Cl2 Co1 P2 Ti2 (Cm) by DFT-PBE -> energy of formation -0.87 eV/atom
Li3BiS3 (R3c) by LAK -> volume 20.6 Å³/atom
ordered SnS0.75Te1.25 (Pm) by rev-vdW-DF2 -> volume 28.3 Å³/atom
O6 Sn1 Sr2 Zr1 (P4/mmm) by HSE06@PBE -> theoretical band gap 3.96 eV
C3 N1 Nb4 (Pm-3m) by DFT-PBEsol -> shear modulus (Hill average) 208.6 GPa, Young's modulus (Hill average) 515.5 GPa, elastic constant C11 726.1 GPa, elastic constant C12 124.8 GPa, elastic constant C44 162.7 GPa
Cd2 Cl6 Zn1 (P-3m1) by PET-MAD-S 1.6+D3(BJ) (machine-learned potential) -> bulk modulus 25 GPa
C1 Ge2 Si1 (R3m) by DFT-r2SCAN (remark: doubtful: it includes the strain energy of another functional's geometry) -> energy of formation 0.51 eV/atom
Bi2SeTe2, sheet by LDA (VWN) -> mean electron mass 0.09 m_e
Ag2 I6 Mn1 O18 (P3) by DFT-r2SCAN -> largest spin moment on one atom 2.880 μB
NaCl-type LaTe by DFT-PBEsol -> volume 32.6 Å³/atom; vs experimental value: volume = 33.11 Å³/atom (diffraction)
ferroelectric orthorhombic HfO2 by WC -> volume 11.0 Å³/atom; vs experimental value: HfO2 (P21/c): volume = 11.53 Å³/atom (diffraction)
O6 S2 Si1 (P21/c) by DFT (LDA) -> hole mass (harmonic mean over directions) 2.381 m_e
ordered ZnS0.5Se0.5 (P-4m2) by DFT (LDA) -> energy of formation -0.81 eV/atom
ordered GaSe0.5S0.5 (P63mc), +0.75% biaxial strain in the (0001) plane by PBE+D3(BJ) (remark: doubtful) -> mean electronic relative permittivity 7.209, long-wavelength refractive index (mean over directions) 2.685; vs experimental value: unstrained GaSe0.5S0.5 (alloy, P63/mmc): electronic permittivity = 6.21 (single-oscillator fit of optical refractive index)
Bi1 Nb1 O6 Pb2 (Amm2), +2% uniaxial strain along [001], other dimensions held by DFT-PBE -> mean distance to the nearest neighbour 2.067 Å, shortest distance from Nb to its first shell of neighbours 1.826 Å, longest distance from Nb to its first shell of neighbours 1.924 Å
Nb3 Si1 (Pm-3m) by DFT-PBE -> lowest optical phonon at the zone centre (negative if imaginary) 201.1 cm⁻¹